Simulation summary

Crystal & Space group & Case & Method & Result & measured \\
\hline
silicon carbide & #65 & - & r²SCAN & lattice parameter a 3.830 Å; unit-cell edge length b 9.634 Å; unit-cell edge length c 3.148 Å; ρ$_{calc}$ 2.293 g/cc; average nearest-neighbor distance 1.623 Å; average distance between Si and its 2 nearest neighbours 1.876 Å & SiC (4-layer polytype, P63mc): density 3.21 g/cm³ (ceramic, sintered, mixed 4H/6H, powder with 0.6 wt% O) \\
Zn$_4$SSe$_3$ & #121 & - & HSE & lattice parameter a 5.632 Å; unit-cell edge length c 11.26 Å; ρ$_{calc}$ 4.933 g/cc; average nearest-neighbor distance 2.402 Å; average distance between Zn and its 4 nearest neighbours 2.439 Å & - \\
post-perovskite magnesium metagermanate & - & - & r²SCAN & lattice parameter a 2.810 Å; unit-cell edge length b 9.335 Å; unit-cell edge length c 6.931 Å; ρ$_{calc}$ 5.294 g/cc; average nearest-neighbor distance 1.930 Å; average distance between Ge and its 6 nearest neighbours 1.908 Å & MgGeO3 (ilmenite, R-3): density 4.97 g/cm³ \\
cubic calcium metasilicate perovskite & #221 & - & HSE & lattice parameter a 3.567 Å; ρ$_{calc}$ 4.249 g/cc; average nearest-neighbor distance 1.931 Å; average distance between Ca and its 12 nearest neighbours 2.522 Å & density 4.23 g/cm³ (perovskite, 298 K) \\
CsAuHgTe2 & Cmme & - & HSE & lattice parameter a 7.347 Å; unit-cell edge length b 14.77 Å; unit-cell edge length c 7.192 Å; ρ$_{calc}$ 6.687 g/cc; average nearest-neighbor distance 2.935 Å; average distance between Te and its 3 nearest neighbours 2.785 Å & - \\
Ta$_2$Co & #140 & - & r²SCAN & lattice parameter a 6.080 Å; unit-cell edge length c 4.965 Å; ρ$_{calc}$ 15.23 g/cc; average nearest-neighbor distance 2.559 Å; average distance between Ta and its 15 nearest neighbours 2.970 Å & a = 6.116, c = 4.969 Å (diffraction) \\
Y$_2$Fe$_2$In & #65 & - & r²SCAN & lattice parameter a 3.697 Å; unit-cell edge length b 13.54 Å; unit-cell edge length c 4.140 Å; ρ$_{calc}$ 6.481 g/cc; average nearest-neighbor distance 2.573 Å; average distance between Fe and its 2 nearest neighbours 2.098 Å & - \\
Cs$_2$AgF$_5$ & #123 & - & r²SCAN & lattice parameter a 6.194 Å; unit-cell edge length c 4.627 Å; ρ$_{calc}$ 4.383 g/cc; average nearest-neighbor distance 2.299 Å; average distance between Cs and its 10 nearest neighbours 3.174 Å & - \\
ErIrSi$_3$ & #107 & - & GGA-PBEsol & lattice parameter a 4.134 Å; unit-cell edge length c 9.797 Å; ρ$_{calc}$ 8.800 g/cc; average nearest-neighbor distance 2.472 Å; average distance between Si and its 4 nearest neighbours 2.456 Å & - \\
TiPtPdAu & I-4m2 & - & r²SCAN & lattice parameter a 3.980 Å; unit-cell edge length c 7.847 Å; ρ$_{calc}$ 14.60 g/cc; average nearest-neighbor distance 2.794 Å; average distance between Pd and its 12 nearest neighbours 2.801 Å & - \\
A15 trimolybdenum silicide & - & - & r²SCAN & lattice parameter a 4.885 Å; ρ$_{calc}$ 9.001 g/cc; average nearest-neighbor distance 2.515 Å; average distance between Mo and its 14 nearest neighbours 2.839 Å & a = 4.89 Å, density 8.97 g/cm³ (A15, from lattice constants, X-ray) \\
ReGaSi & P4/nmm & - & r²SCAN & lattice parameter a 3.191 Å; unit-cell edge length c 8.028 Å; ρ$_{calc}$ 11.54 g/cc; average nearest-neighbor distance 2.567 Å; average distance between Ga and its 14 nearest neighbours 2.831 Å & a = 3.194, c = 8.054 Å (primitive tetragonal, ordered MoSi2-related, single crystal, 300 K, single-crystal X-ray diffraction) \\
Sc$_2$CuAl$_3$ & #156 & - & r²SCAN & lattice parameter a 4.376 Å; unit-cell edge length c 6.381 Å; ρ$_{calc}$ 3.678 g/cc; average nearest-neighbor distance 2.662 Å; average distance between Sc and its 14 nearest neighbours 3.020 Å & - \\
InGaSe$_2$ & - & atomically thin sheet, two layers, turned 180°, Se over a hollow & r2SCAN+D3(BJ) & lattice parameter a 3.879 Å; average nearest-neighbor distance 2.556 Å; height difference Δz between the highest and lowest atoms 13.38 Å; center-to-center interlayer distance 8.306 Å & - \\
gamma-MoC & P-6m2 & - & r²SCAN & lattice parameter a 2.914 Å; unit-cell edge length c 2.821 Å; ρ$_{calc}$ 8.639 g/cc; average nearest-neighbor distance 2.196 Å; average distance between Mo and its 6 nearest neighbours 2.196 Å & a = 2.91, c = 2.82 Å (γ, Bh), density 8.7 g/cm³ (γ, hexagonal) \\
NiAs-type barium oxide & - & - & HSE & lattice parameter a 3.782 Å; unit-cell edge length c 6.595 Å; ρ$_{calc}$ 6.234 g/cc; average nearest-neighbor distance 2.736 Å; average distance between Ba and its 6 nearest neighbours 2.736 Å & BaO (rock salt, Fm-3m): density 6.001 g/cm³ (296 K, X-ray density) \\
SrAgBiSe$_3$ & #11 & - & HSE & lattice parameter a 8.647 Å; unit-cell edge length b 4.225 Å; unit-cell edge length c 9.290 Å; ρ$_{calc}$ 6.446 g/cc; average nearest-neighbor distance 2.842 Å; cell angle beta (conventional cell) 103.2 ° & - \\
MgZr2 & R-3m & - & r²SCAN & lattice parameter a 3.235 Å; unit-cell edge length c 23.35 Å; ρ$_{calc}$ 4.867 g/cc; average nearest-neighbor distance 3.135 Å; average distance between Zr and its 12 nearest neighbours 3.202 Å & - \\
Hf$_2$Ge & #140 & - & r²SCAN & lattice parameter a 6.595 Å; unit-cell edge length c 5.268 Å; ρ$_{calc}$ 12.46 g/cc; average nearest-neighbor distance 2.758 Å; average distance between Hf and its 15 nearest neighbours 3.198 Å & a = 6.58, c = 5.37 Å (CuAl2 type) \\
Pt2B & P63/mmc & - & r²SCAN & lattice parameter a 2.931 Å; unit-cell edge length c 10.32 Å; ρ$_{calc}$ 17.35 g/cc; average nearest-neighbor distance 2.184 Å; average distance between Pt and its 3 nearest neighbours 2.184 Å & - \\
epsilon-iron carbide & - & - & GGA-PBEsol & lattice parameter a 4.581 Å; unit-cell edge length c 4.256 Å; ρ$_{calc}$ 7.708 g/cc; average nearest-neighbor distance 1.889 Å; average distance between Fe and its 2 nearest neighbours 1.889 Å & a = 4.77, c = 4.35 Å (ε); Fe3C (Pnma): density 7.69 g/cm³ (X-ray) \\
Co2AsTe2 & - & sheet, two layers, parallel, Te over Co & r2SCAN+D3(BJ) & lattice parameter a 3.596 Å; average nearest-neighbor distance 2.451 Å; height difference Δz between the highest and lowest atoms 14.00 Å; center-to-center interlayer distance 8.698 Å & - \\
Cr$_2$B$_3$ & #63 & - & GGA-PBEsol & lattice parameter a 2.894 Å; unit-cell edge length b 18.05 Å; unit-cell edge length c 2.929 Å; ρ$_{calc}$ 5.922 g/cc; average nearest-neighbor distance 1.900 Å; average distance between Cr and its 7 nearest neighbours 2.183 Å & a = 3.018, b = 18.13, c = 2.951 Å (powder, X-ray diffraction, on the paper's own axes), density 5.6 g/cm³ (theoretical density) \\
Po$_3$Bi$_2$ & - & atomically thin sheet & HSE06+D3 & lattice parameter a 4.451 Å; average nearest-neighbor distance 3.162 Å; height difference Δz between the highest and lowest atoms 7.733 Å & - \\
Y2H2ClI3 & P3m1 & - & HSE06+D3 & lattice parameter a 3.918 Å; unit-cell edge length c 15.19 Å; ρ$_{calc}$ 4.899 g/cc; average nearest-neighbor distance 2.640 Å; average distance between Y and its 3 nearest neighbours 2.262 Å & - \\
ZrTa$_3$Sn$_2$ & #42 & - & r²SCAN & lattice parameter a 5.680 Å; unit-cell edge length b 9.535 Å; unit-cell edge length c 9.018 Å; ρ$_{calc}$ 11.85 g/cc; average nearest-neighbor distance 2.774 Å; average distance between Sn and its 10 nearest neighbours 2.875 Å & - \\
CrB-type yttrium monosilicide & #63 & - & r²SCAN & lattice parameter a 4.284 Å; unit-cell edge length b 10.57 Å; unit-cell edge length c 3.835 Å; ρ$_{calc}$ 4.475 g/cc; average nearest-neighbor distance 2.725 Å; average distance between Si and its 2 nearest neighbours 2.493 Å & a = 4.25, c = 3.83 Å (on the paper's own axes), density 4.515 g/cm³ (X-ray) \\
TaRhCuNi$_3$ & #160 & - & r²SCAN & lattice parameter a 4.686 Å; unit-cell edge length c 11.43 Å; ρ$_{calc}$ 12.00 g/cc; average nearest-neighbor distance 2.461 Å; average distance between Ni and its 6 nearest neighbours 2.340 Å & - \\
MnCo$_3$Ga$_4$ & #123 & - & GGA-PBEsol & lattice parameter a 2.790 Å; unit-cell edge length c 12.12 Å; ρ$_{calc}$ 8.991 g/cc; average nearest-neighbor distance 2.471 Å; average distance between Ga and its 8 nearest neighbours 2.488 Å & - \\
BeCu$_2$SiSe$_4$ & #38 & - & r²SCAN & lattice parameter a 3.771 Å; unit-cell edge length b 7.543 Å; unit-cell edge length c 11.13 Å; ρ$_{calc}$ 5.035 g/cc; average nearest-neighbor distance 2.291 Å; average distance between Se and its 4 nearest neighbours 2.349 Å & - \\
Ba$_2$MgCu$_3$Sb$_4$ & #115 & - & GGA-PBEsol & lattice parameter a 4.683 Å; unit-cell edge length c 11.00 Å; ρ$_{calc}$ 6.724 g/cc; average nearest-neighbor distance 2.855 Å; average distance between Sb and its 4 nearest neighbours 2.727 Å & - \\
Y$_2$CS & #160 & - & HSE & lattice parameter a 3.666 Å; unit-cell edge length c 19.54 Å; ρ$_{calc}$ 4.861 g/cc; average nearest-neighbor distance 2.587 Å; average distance between S and its 6 nearest neighbours 2.851 Å & - \\